DFT results

NiNbBaAs2 (I-4m2)
functional: MACE-MPA-0 (machine-learned potential)
bulk modulus: 82 GPa

Al2Ir3Sc (P4/mmm)
functional: PET-MAD-S 1.6 (machine-learned potential)
remark: without LO-TO splitting
highest optical phonon frequency at Γ: 409 cm^-1

SnLiKS2 (C2/m), under an applied pressure of 2 GPa
functional: PBEsol
lowest zone-center optical phonon frequency (negative if imaginary): 24.42 cm^-1

CuAgBa2 (R3m)
functional: r2SCAN
DOS within ~0.2 eV of EF: 0.683 states/eV per atom
average band velocity magnitude at EF: 3.678 10⁵ m/s

Fe2NbZr (P4/mmm)
functional: HSE06
DOS within ~0.2 eV of EF: 0.635 states/eV per atom
spin polarisation of the electronic states near the Fermi level: -24.59 %
largest local magnetic moment (spin contribution): 2.981 μB

VSnAsO6 (P312)
functional: MACE-MPA-0 (machine-learned potential)
remark: not the ground state
cell volume per atom: 11 Å³/atom

Au2K3CsAs2 (Pm)
functional: r2SCAN
heat of formation: -0.6 eV atom⁻¹

Ga2MgSiN4 (I-42m), -3% biaxial strain parallel to (001)
functional: PET-MAD-S 1.6 (machine-learned potential)
cell volume per atom: 11 Å³/atom

Mn2CoZn (P4mm), at 10 GPa
functional: PBEsol
remark: doubtful
magnetic moment: 0.4 Bohr magnetons per atom

Mg2AgAlSe4 (I-42m), +0.8% biaxial strain in the (001) plane
functional: r2SCAN
remark: without LO-TO splitting
highest optical phonon frequency at Γ: 352 cm^-1

B2NP (Pmn2_1)
functional: r2SCAN
direction-averaged hole mass mh (harmonic mean): 0.352 m0

Ga2ZnAgLa (I-4m2)
functional: HSE06
heat of formation: -0.5 eV atom⁻¹

Ga2PdPtTi2 (P-6m2), under an applied pressure of 4 GPa
functional: WC
DOS within ~0.2 eV of EF: 0.611 states/eV per atom

PtSnS3Se (Cm)
functional: HSE06+D3(BJ)
computed electronic band gap: 1.2 eV

VCuAuAgTe4 (P222)
functional: LDA
heat of formation: -0.2 eV atom⁻¹

PbCs2BrI3 (Immm), +1.6% biaxial strain parallel to (001)
functional: r2SCAN
lattice constant a: 6.029 Å
unit-cell parameter b: 6.359 Å
lattice parameter c: 19.34 Å
D_calc: 4.182 g/cm^3
mean nearest-neighbour distance: 3.325 Å
distance from bromine to the closest atom in its first coordination shell: 3.014 Å

ZnMgS2 (I-42d)
functional: r2SCAN
computed minimum direct energy gap: 3.393 eV

Sr2LaTaO6 (R-3)
functional: PBEsol
remark: without LO-TO splitting
highest optical phonon frequency at Γ: 765 cm^-1

AlHfZrC (P-3m1)
functional: MACE-MPA-0 (machine-learned potential)
heat of formation: -0.7 eV atom⁻¹

ZnHg2SeTe2 (Imm2), uniaxial [100] strain of -3.6%
functional: LDA
ΔE vs. the undeformed cell: 6.260 meV/atom
applied uniaxial stress (σ > 0 for tension): -1.874 GPa

BN (P-6m2), uniaxial [1-100] strain of -3%
functional: GFN1-xTB (tight binding)
cell volume per atom: 9 Å³/atom
lab value: unstrained BN (F-43m): volume 5.91 Å³/atom (diffraction)

RuIrGe (P-62m)
functional: HSE06
heat of formation: -0.1 eV atom⁻¹

ZrAgGa2 (P4/mmm), at 1.5 GPa
functional: PBEsol
DOS within ~0.2 eV of EF: 0.351 states/eV per atom
average band velocity magnitude at EF: 6.333 10⁵ m/s

B2 CsH
functional: PBEsol
remark: without LO-TO splitting
highest optical phonon frequency at Γ: 364 cm^-1